{"formula": "BaLiAgGeSe4", "sg": "No. 82", "case": "+1% [001] uniaxial strain", "xc": "DFT (PBEsol)", "strain energy [meV per atom]": 0.227, "uniaxial stress (tension positive) [GPa]": 0.284}
{"formula": "Cu2InAlO4", "sg": "C2/m", "case": "+1% biaxial strain in the (010) plane, other dimensions held", "xc": "PBE+U+D3", "remark": "doubtful", "hole effective mass m_h* harmonically averaged over directions [m₀]": 2.646}
{"formula": "KHF2", "sg": "No. 140", "xc": "HSE06@PBE", "theoretical energy gap [eV]": 9.8}
{"formula": "Sr2ZrPbO6", "sg": "No. 123", "case": "at the lattice parameters of Ba2ZrPbO6", "xc": "DFT (PBE)", "remark": "without LO-TO splitting", "highest-frequency Γ mode without LO–TO splitting [cm⁻¹]": 700}
{"formula": "AlB7N8", "sg": "No. 8", "case": "under biaxial strain of +1% in the (001) plane", "xc": "CHGNet 0.3.0 (machine-learned potential)", "strain energy [meV per atom]": 2.262, "⟨σ_∥⟩ (tension positive) [GPa]": 5.555}
{"formula": "ScPb2TaO6", "sg": "No. 38", "xc": "DFT (PBE)", "E_f [eV/atom]": -2.4}
{"formula": "TaW", "sg": "No. 65", "xc": "DFT (PBE)", "volume per atom [Å^3/atom]": 17}
{"formula": "WMoGeSi3", "sg": "No. 38", "xc": "PET-OMat-S (machine-learned potential)", "lowest Γ-point phonon frequency excluding acoustic modes (imaginary reported as negative) [cm⁻¹]": 152.1}
{"formula": "TaMoCo2", "sg": "No. 65", "xc": "PET-OMat-S (machine-learned potential)", "G_VRH [GPa]": 74.57, "E_VRH [GPa]": 201.7, "isotropic Poisson ratio (VRH)": 0.352, "v_L (polycrystal) [km/s]": 5.189, "aggregate shear-wave velocity V_S [km/s]": 2.480, "θ_D from the mean sound velocity [K]": 348.6}
{"formula": "NbMoCN", "sg": "No. 5", "case": "under biaxial strain of -3% in the (001) plane", "xc": "DFT (PBEsol)", "a-axis lattice constant [Å]": 6.172, "cell parameter along the b axis [Å]": 4.902, "c-axis lattice parameter [Å]": 5.907, "ρ [g/cm3]": 8.888, "⟨d_NN⟩ [Å]": 2.133, "distance from carbon to the closest atom in its first coordination shell [Å]": 2.133}
{"formula": "ZrGeSiO6", "sg": "P2", "xc": "DFT (PBE)", "distance from germanium to the closest atom in its first coordination shell [Å]": 1.750, "longest Ge bond length in the first coordination shell [Å]": 1.751}
{"formula": "HgZn5STe5", "sg": "No. 156", "xc": "DFT (PBEsol)", "remark": "without LO-TO splitting", "highest-frequency Γ mode without LO–TO splitting [cm⁻¹]": 308}
{"formula": "Si7Ge", "sg": "No. 215", "xc": "DFT (PBEsol)", "volume per atom [Å^3/atom]": 20}
{"formula": "HfTiOs2As2", "sg": "No. 38", "case": "under biaxial strain of +0.5% in the (100) plane", "xc": "DFT (PBEsol)", "remark": "doubtful: the average over energy may be far from the value at the Fermi level itself, and can even change the other way", "density of electronic states g(E) within roughly 0.4 eV on either side of the Fermi level [states/eV per atom]": 0.574}
{"formula": "Cu5S3Se2", "sg": "No. 160", "xc": "DFT (LDA)", "density of electronic states g(E) within roughly 0.2 eV on either side of the Fermi level [states/eV per atom]": 0.767}
{"formula": "In2Al2P3As", "sg": "No. 38", "case": "at the lattice parameters of Ga2Al2P3As", "xc": "DFT (PBE)", "theoretical energy gap [eV]": 1.1}
{"formula": "Nb", "case": "at 2 gigapascals", "xc": "EAM (force field)", "volume per atom [Å^3/atom]": 18, "measured": "Nb (Im-3m) at ambient pressure: volume = 18.07 Å³/atom (diffraction)"}
{"formula": "B2NP", "sg": "No. 35", "case": "at 3 gigapascals", "xc": "PBEsol0", "theoretical minimum direct band gap [eV]": 2.309}
{"formula": "GaSb", "sg": "No. 166", "xc": "DFT (PBEsol)", "volume per atom [Å^3/atom]": 29}
{"formula": "Sn2SSe2Te", "sg": "P3m1", "xc": "PBE+D3(BJ)", "volume per atom [Å^3/atom]": 26}
{"formula": "α-CaAlF5", "sg": "C2/c", "xc": "PBE+D3(BJ)", "conduction-band effective mass [m₀]": 0.57}
{"formula": "fcc Pm", "xc": "DFT (LDA)", "elastic stiffness c44 [GPa]": 27.18, "isotropic Poisson ratio (VRH)": 0.291, "v_L (polycrystal) [km/s]": 2.914, "aggregate shear-wave velocity V_S [km/s]": 1.583, "θ_D from the mean sound velocity [K]": 167.9}
{"formula": "CdMnSeTe", "sg": "No. 8", "case": "+1.5% [100] uniaxial strain, lateral dimensions fixed", "xc": "DFT (LDA)", "magnetic moment [μB/atom]": 0.0}
{"formula": "Ge9Si7", "sg": "P3m1", "xc": "DFT (PBE)", "a-axis lattice constant [Å]": 3.966, "c-axis lattice parameter [Å]": 26.01, "ρ [g/cm3]": 3.985, "⟨d_NN⟩ [Å]": 2.413, "distance from silicon to the closest atom in its first coordination shell [Å]": 2.356, "longest Si bond length in the first coordination shell [Å]": 2.447}
{"formula": "CaCdZnSb2", "sg": "No. 156", "case": "under biaxial strain of +2% in the (0001) plane", "xc": "rSCAN", "density of electronic states g(E) within roughly 0.2 eV on either side of the Fermi level [states/eV per atom]": 0.023}
{"formula": "In7PAs6", "sg": "No. 146", "case": "under biaxial strain of -1.5% in the (11-20) plane", "xc": "GFN1-xTB (tight binding)", "volume per atom [Å^3/atom]": 27}
{"formula": "CaLiNiP2", "sg": "No. 119", "xc": "MACE-MPA-0 (machine-learned potential)", "remark": "without LO-TO splitting", "highest-frequency Γ mode without LO–TO splitting [cm⁻¹]": 460}
{"formula": "Sr3Ga", "sg": "No. 225", "xc": "DFT (PBEsol)", "a-axis lattice constant [Å]": 8.322, "ρ [g/cm3]": 3.834, "⟨d_NN⟩ [Å]": 3.603}
{"formula": "CdZnTe2", "sg": "No. 156", "case": "under biaxial strain of -0.5% in the (0001) plane", "xc": "PET-MAD-S 1.6 (machine-learned potential)", "remark": "without LO-TO splitting", "highest-frequency Γ mode without LO–TO splitting [cm⁻¹]": 176}
{"formula": "SiGe", "sg": "Cm", "case": "+3.6% biaxial strain in the (001) plane", "xc": "DFT (PBEsol)", "longest Ge bond length in the first coordination shell [Å]": 2.515, "lattice strain Δd/d_0 of the (001) planes [%]": -2.264}
{"formula": "GeSiO4", "sg": "No. 14", "xc": "DFT (PBEsol)", "total-energy difference E − E(ordered Pmn21) [meV per atom]": -7.831}
{"formula": "Hf4S5Se3", "case": "2D sheet", "xc": "DFT (PBEsol)", "electron affinity (EA) [eV]": 5.1}